Q: What does GFN1-xTB (tight binding) give for ordered Sn₀.₂₅Si₀.₇₅C in Amm2?
A: The volume is 11.7 Å³/atom.

Q: What does GGA-PBE give for NaAgO in I4/mmm (initial structure: I4/mmm)?
A: The volume is 17.9 Å³/atom.
In experiments on NaAgO (I4/mmm), the volume is 17.43 Å³/atom (diffraction).